Calculated properties

When hexagonal sodium carbonate is calculated with r2SCAN, the a-axis length is 5.217 Å, the c-axis length is 6.096 Å, the ρ<sub>calc</sub> is 2.450 g/cm³, the mean nearest-neighbour distance is 1.680 Å and the average bond length from Na to its 6 closest atoms is 2.458 Å. Measurements on it find a = 5.22, c = 6.75 Å (α, Na2SO4(I) type, high-temperature hexagonal phase). Measurements on Na2CO3 (C2/m) find a density of 2.5 g/cm³ (powder, 298 K, approximate value).

When a Sb atom occupying a Te lattice site in a sheet of MoSTe (substituted fraction x = 1/12) is calculated with PBEsol, the a-axis length is 3.323 Å, the distance between the outermost atomic planes is 3.424 Å, the average nearest-neighbor distance at the 3-coordinate dopant site is 2.762 Å and the change in the in-plane area per atom is 0.574 %.

When a vanadium atom occupying a Mo lattice site in ordered W<sub>0.5</sub>Mo<sub>0.5</sub>S<sub>2</sub> [P-6m2, no. 187] (substituted fraction x = 1/4) is calculated with r2SCAN+D3(BJ), the a-axis length is 3.176 Å, the c-axis length is 12.18 Å, the average nearest-neighbor distance at the 6-coordinate dopant site is 2.346 Å and the ΔV<sub>atom</sub>/V<sub>atom</sub> is -1.094 %.

When FeMoP [Pnma, no. 62] is calculated with PBEsol, the a-axis length is 5.846 Å, the b lattice parameter is 3.649 Å, the c-axis length is 6.671 Å, the ρ<sub>calc</sub> is 8.530 g/cm³, the mean nearest-neighbour distance is 2.278 Å and the shortest nearest-neighbor distance is 2.208 Å.

We ran r2SCAN on Ba<sub>2</sub>O<sub>6</sub>TaZr [Cmmm, no. 65] and found that its a-axis length is 5.869 Å, its b lattice parameter is 5.870 Å and its c-axis length is 8.309 Å.

We ran PBE on Si<sub>4</sub>TiV [F222, no. 22] and found that its a-axis length is 4.692 Å, its b lattice parameter is 8.126 Å, its c-axis length is 8.461 Å, its ρ<sub>calc</sub> is 4.348 g/cm³, its mean nearest-neighbour distance is 2.502 Å and its shortest nearest-neighbor distance is 2.491 Å.

We ran r2SCAN on As substituting for N (next to 6 Ta) in TaWN2 [Pmm2] (1 in 12) and found that its a-axis length is 2.934 Å, its b lattice parameter is 8.888 Å, its c-axis length is 5.069 Å, its average nearest-neighbor distance at the 6-coordinate dopant site is 2.405 Å and its ΔV<sub>atom</sub>/V<sub>atom</sub> is 5.255 %.

We ran LDA on Cs2Ge2Cl3Br3 [Cm] and found that its a-axis length is 7.472 Å, its b lattice parameter is 7.462 Å, its c-axis length is 10.52 Å, its ρ<sub>calc</sub> is 4.287 g/cm³, its mean nearest-neighbour distance is 2.763 Å and its β angle of the conventional unit cell is 90.30 deg.

We ran PBEsol on a P atom occupying an As lattice site (next to 4 Cu and 5 Mn) in As<sub>2</sub>CuMn<sub>3</sub> [P4mm, no. 99] (25% P substitution) and found that its a-axis length is 3.630 Å, its c-axis length is 5.893 Å, its average nearest-neighbor distance at the 9-coordinate dopant site is 2.448 Å and its ΔV<sub>atom</sub>/V<sub>atom</sub> is -2.511 %.

When AsGa<sub>2</sub>N [R3m, no. 160] is calculated with PBE, the a-axis length is 3.633 Å, the c-axis length is 18.25 Å, the ρ<sub>calc</sub> is 5.454 g/cm³, the mean nearest-neighbour distance is 2.116 Å and the shortest nearest-neighbor distance is 1.966 Å.

We ran PBE on ordered CdSe<sub>0.5</sub>Te<sub>0.5</sub> [P3m1, no. 156] (+1.5% biaxial strain in the (0001) plane) and found that its a-axis length is 4.585 Å and its c-axis length is 7.351 Å.

When a slab cut parallel to the (101) plane of titanium hydride (with a thickness of about 8 Å) is calculated with PBE, the a-axis length is 3.202 Å, the b lattice parameter is 5.282 Å and the distance between the outermost atomic planes is 6.707 Å.

We ran PBEsol on IrPdSi<sub>4</sub>Ti<sub>2</sub> [Pm, no. 6] and found that its a-axis length is 4.692 Å, its b lattice parameter is 3.770 Å and its c-axis length is 6.413 Å.

When hexagonal GePd<sub>2</sub> [P-62m, no. 189] is calculated with PBEsol, the a-axis length is 6.712 Å, the c-axis length is 3.391 Å, the ρ<sub>calc</sub> is 10.75 g/cm³, the mean nearest-neighbour distance is 2.523 Å and the average bond length from Ge to its 9 closest atoms is 2.583 Å. In the lab, it shows a = 6.673, c = 3.386 Å (Fe2P type) and a density of 10.69 g/cm³ (Fe2P type, X-ray density).

We ran r2SCAN on C substituting for N (site 2 of 6) in InAl2N3 [Cm] (1 in 18) and found that its a-axis length is 12.06 Å, its b lattice parameter is 3.216 Å, its c-axis length is 7.778 Å, its average nearest-neighbor distance at the 4-coordinate dopant site is 2.016 Å and its ΔV<sub>atom</sub>/V<sub>atom</sub> is 0.753 %.

When lead aluminate [Ama2, no. 40] is calculated with PBEsol, the a-axis length is 8.465 Å, the b lattice parameter is 9.209 Å, the c-axis length is 5.093 Å, the ρ<sub>calc</sub> is 5.439 g/cm³, the mean nearest-neighbour distance is 1.837 Å and the average bond length from Pb to its 3 closest atoms is 2.377 Å. Experimentally, it has a = 8.458, b = 9.234, c = 5.07 Å (diffraction, on the paper's own axes). Experimentally, PbAl2O4 (P21) has a density of 5640 kg/m³, or 5.64 g/cm³.